First-principles data

r2SCAN gives Rh3Ge2 (No. 164) an electrical resistivity at 300 K of 6.9 μΩ cm.
HSE06 gives Sc6InN7 (Immm) a calculated lowest direct band-gap energy E_dir of 1.536 eV.
r2SCAN predicts that Zn3HgMg2Te6 (No. 156) has a formation energy per atom of -0.65 eV per atom.
HSE06 gives Ga3InCd2O8 (No. 166) (cell parameters taken from Zn2InGa3O8) a calculated E_gap of 3.58 eV.
LDA gives NbAlBa2O6 (No. 225) (under 3 GPa) an atomic volume of 12.1 Å³ per atom.
r2SCAN gives SnPb3STe3 (No. 160) (uniaxial strain ε = +1% along [0001]) a strain energy of 0.123 meV per atom and an applied uniaxial stress (σ > 0 for tension) of 0.187 GPa.
r2SCAN+D3(BJ) gives Bi2BaO4 (No. 12) (-1.2% equibiaxial strain in (100)) a lowest q = 0 optical phonon frequency ν_opt (minus sign if imaginary) of 36.98 cm^-1.
PET-OMat-S (machine-learned potential) gives CdMgGe2As4 (No. 82) a lowest q = 0 optical phonon frequency ν_opt (minus sign if imaginary) of 50.82 cm^-1.
PBEsol gives Al2InAs3 (No. 31) an isotropic aggregate V_P of 5.036 km s⁻¹, a polycrystalline transverse sound velocity of 2.799 km s⁻¹ and a Debye temperature Θ_D from the average sound velocity of 319.4 K.
r2SCAN predicts that Bi2HfBa (No. 166) (-1% equibiaxial strain in (0001)) has a lowest q = 0 optical phonon frequency ν_opt (minus sign if imaginary) of 71.81 cm^-1.
In the lab, unstrained V2Sr3O8 (R-3m) shows a band gap of 3.45 eV (powder, 295 K, UV-visible diffuse reflectance). HSE06 gives V2Sr3O8 (No. 166) (+1.5% equibiaxial strain in (10-10)) a calculated E_gap of 5.23 eV.
r2SCAN gives AuGeAs2 (No. 12) (+1.5% equibiaxial strain in (010)) an electronic density of states near the Fermi level (within about 0.2 eV) of 0.338 states/eV per atom, a ⟨v_F⟩ of 9.093 10⁵ m/s, a strain energy of 3.792 meV per atom and an average in-plane stress (σ_xx + σ_yy)/2 (tensile > 0) of 2.024 GPa.
GFN1-xTB (tight binding) gives spinel Ga2CdO4 (No. 227) an atomic volume of 12.3 Å³ per atom.
r2SCAN gives AgZnCa3Ba (No. 44) a formation energy per atom of -0.15 eV per atom.
WC predicts that TaCrMn (Imma) has a net magnetization of 0.34 μB per atom.
PET-OMat-S (machine-learned potential) predicts that PdMn2V3 (No. 123) has a max. Γ phonon freq. (computed cell) of 336.1 cm^-1.